formula	space group	system	method	remark	result	measured
Pb2HfTiO6	P4mm	-1.5% biaxial strain in the (100) plane	PBE	without LO-TO splitting	highest phonon wavenumber at q = 0 (without LO–TO splitting) 762 cm⁻¹	-
zinc-blende ZnSe	F-43m	-	PBE	doubtful	static dielectric constant κ 10.9	static permittivity 9.12 (300 K)
Ba2SrZr3O9	Cmmm	-	r²SCAN	-	average electron effective mass 0.52 m_0	-
ZnO	P4₂/mnm	-	MACE-MPA-0 (machine-learned potential)	-	ΔE_f -1.54 eV atom⁻¹	ZnO (wurtzite, P63mc): formation enthalpy -350.5 kJ/mol (298.15 K)